{"compound": "PbZrO3", "space_group": "P2_1/m, No. 11", "system": "-1.2% strain applied along the [010] axis", "observed": "unstrained PbZrO3 (Pbam): volume 14.27 Å³/atom (100 K, diffraction)", "method": "HSE", "volume [Å³/atom]": 13.9}
{"compound": "K4Na2SbBi", "space_group": "P-6m2, No. 187", "method": "HSE", "volume [Å³/atom]": 38.8}
{"compound": "BaMn4O7", "space_group": "P6_3/m, No. 176", "method": "GGA-PBEsol", "remark": "not the ground state", "volume [Å³/atom]": 12.8}
{"compound": "Nb3Se2", "space_group": "I4/mmm, No. 139", "method": "rev-vdW-DF2", "volume [Å³/atom]": 19.5}
{"compound": "TaNbCo4", "space_group": "P-3m1, No. 164", "method": "HSE", "remark": "doubtful", "volume [Å³/atom]": 13.5}
{"compound": "Pt7Ge", "space_group": "Fm-3m", "method": "OFR2", "volume [Å³/atom]": 15.1}
{"compound": "TiPt7", "space_group": "I4/mmm, No. 139", "method": "GGA-PBEsol", "volume [Å³/atom]": 14.9}
{"compound": "Ti4NbGa3", "space_group": "I4/mmm, No. 139", "method": "LAK", "volume [Å³/atom]": 16.7}
{"compound": "ZnV2O6", "space_group": "Amm2, No. 38", "observed": "ZnV2O6 (C2): volume 11.07 Å³/atom (diffraction)", "method": "r²SCAN", "volume [Å³/atom]": 14.9}
{"compound": "BiTiF6", "space_group": "R-3, No. 148", "system": "+1.5% strain applied along the [0001] axis", "method": "GGA-PBEsol", "volume [Å³/atom]": 16.3}
{"compound": "BaMgIn3", "space_group": "I-4m2, No. 119", "system": "+1.5% strain applied along the [100] axis", "method": "AM05", "volume [Å³/atom]": 29.0}
{"compound": "HfCoGa5", "space_group": "P4/mmm, No. 123", "method": "r²SCAN+rVV10", "volume [Å³/atom]": 15.5}
{"compound": "LaCoAs", "space_group": "I4_1md, No. 109", "method": "r²SCAN", "remark": "doubtful: a missing or small moment may come from starting with too little spin, or none", "volume [Å³/atom]": 20.3}
{"compound": "Hf2ZrTiO8", "space_group": "C2/m, No. 12", "method": "SevenNet-l3i5 (machine-learned potential)", "volume [Å³/atom]": 12.3}
{"compound": "Cr3Ni", "space_group": "Pm-3n, No. 223", "method": "DFT-LDA", "volume [Å³/atom]": 10.7}
{"compound": "Ti2FeIr2CuGa2", "space_group": "P-4m2", "system": "-1.5% biaxial strain in the (001) plane", "method": "GGA-PBEsol", "volume [Å³/atom]": 13.4}
{"compound": "In5Br4I", "space_group": "C2/m", "method": "SevenNet-l3i5 (machine-learned potential)", "volume [Å³/atom]": 39.8}
{"compound": "MgY2Ni4Sn3", "space_group": "P-4m2, No. 115", "method": "r²SCAN", "volume [Å³/atom]": 18.8}
{"compound": "CH3SiNO", "space_group": "Pnma", "method": "r²SCAN+D4", "volume [Å³/atom]": 12.3}
{"compound": "InB6As7", "space_group": "R3, No. 146", "method": "SOGGA", "volume [Å³/atom]": 15.1}
{"compound": "BiAs3Se6", "space_group": "P21/m", "system": "+0.75% biaxial strain in the (001) plane", "method": "PET-MAD-S 1.6 (machine-learned potential)", "volume [Å³/atom]": 27.5}
{"compound": "HfTi3C3Si", "space_group": "R3m, No. 160", "system": "-0.5% strain applied along the [0001] axis", "method": "r²SCAN", "volume [Å³/atom]": 12.2}
{"compound": "MnRu3", "space_group": "Pmmn, No. 59", "system": "(001) in-plane biaxial strain of -1.2%", "method": "PET-OMat-S (machine-learned potential)", "volume [Å³/atom]": 12.9}
{"compound": "Ag2ZrCl6", "space_group": "R-3, No. 148", "method": "DFT-LDA", "volume [Å³/atom]": 22.2}
{"compound": "Li2CrF4", "space_group": "C2/m, No. 12", "method": "GGA-PBEsol", "volume [Å³/atom]": 10.9}
{"compound": "Ag5Sn2", "space_group": "P-1, No. 2", "system": "(010) in-plane biaxial strain of +0.8%", "method": "GGA-PBEsol", "volume [Å³/atom]": 18.8}
{"compound": "Hg5Mg2Te7", "space_group": "R-3m", "method": "SevenNet-l3i5 (machine-learned potential)", "volume [Å³/atom]": 28.7}
{"compound": "Ni6Pd2Sn3Sb", "space_group": "Pmm2, No. 25", "method": "HSE", "volume [Å³/atom]": 16.0}
{"compound": "Cu3Se2", "space_group": "Cmcm, No. 63", "observed": "Cu3Se2 (P-421m): volume 17.54 Å³/atom (diffraction)", "method": "PET-OMat-S (machine-learned potential)", "volume [Å³/atom]": 16.1}
{"compound": "Hf2Zr2Se7Te", "space_group": "Cm, No. 8", "system": "-1% strain applied along the [001] axis", "method": "r²SCAN+D3(BJ)", "volume [Å³/atom]": 26.0}
{"compound": "Ti3Rh6Fe2Ni", "space_group": "C2/m, No. 12", "method": "r²SCAN", "remark": "doubtful", "volume [Å³/atom]": 13.7}
{"compound": "In7NP3As3", "space_group": "R3m, No. 160", "method": "r²SCAN", "volume [Å³/atom]": 25.4}